Calculated properties

With PBE+D3(BJ), we obtain for w-BN (P63mc, no. 186) an average volume per atom of 5.9 Å³ per atom. Measurements on BN (F-43m) find a volume of 5.91 Å³/atom (diffraction).
With DFT (PBEsol), we obtain for HfO4Ti (Pc, no. 7) (on the lattice of HfZrO4) an orientationally averaged effective hole mass (harmonic average) of 1.125 m₀.